Calculated properties

With Boltzmann equation in r²SCAN+rVV10, we obtain for MgMnTe2 in P-4m2 a share of the lattice thermal conductivity that is tunnelling between modes at 300 K by the Boltzmann equation in r2SCAN of 0.00 % and a mean width of the phonons, as a share of their frequency, at 300 K by the Boltzmann equation in r2SCAN of 1.00 %.
Calculations on orthorhombic lanthanum lutetium oxide with Boltzmann equation in r²SCAN yield a share of the lattice thermal conductivity that is tunnelling between modes at 300 K by the Boltzmann equation in r2SCAN of 16.40 %, a ratio of the best direction's lattice thermal conductivity to the worst's at 300 K by the Boltzmann equation in r2SCAN of 1.04, a lattice thermal conductivity in r2SCAN at 300 K in the worst direction of 2.76 W/(m K), a mean width of the phonons, as a share of their frequency, at 300 K by the Boltzmann equation in r2SCAN of 4.08 % and a mean lattice thermal conductivity at 300 K by the Boltzmann equation in r2SCAN of 2.81 W/(m K).
Calculations on Ca5Al2Sb6 in Pbam with Boltzmann equation in r²SCAN+rVV10 yield a share of the lattice thermal conductivity that is tunnelling between modes at 300 K by the Boltzmann equation in r2SCAN of 7.86 %, a ratio of the best direction's lattice thermal conductivity to the worst's at 300 K by the Boltzmann equation in r2SCAN of 1.89, a lattice thermal conductivity in its worst direction at 300 K by the Boltzmann equation in r2SCAN of 1.48 W/(m K), a mean width of the phonons, as a share of their frequency, at 300 K by the Boltzmann equation in r2SCAN of 1.64 % and a mean lattice thermal conductivity in r2SCAN with dispersion forces at 300 K of 1.94 W/(m K). In the lab, it shows a thermal conductivity of 1.5 W/(m K) (polycrystal, 305 K, less the electrons' part).
With Boltzmann equation in r²SCAN, we obtain for Cu2SiO3 in Cmc2_1 a share of the lattice thermal conductivity that is tunnelling between modes at 300 K by the Boltzmann equation in r2SCAN of 9.52 %, a ratio of the best direction's lattice thermal conductivity to the worst's at 300 K by the Boltzmann equation in r2SCAN of 1.67, a lattice thermal conductivity in its worst direction at 300 K by the Boltzmann equation in r2SCAN of 2.83 W/(m K), a mean width of the phonons, as a share of their frequency, at 300 K by the Boltzmann equation in r2SCAN of 2.76 % and a mean lattice thermal conductivity in r2SCAN at 300 K of 3.72 W/(m K).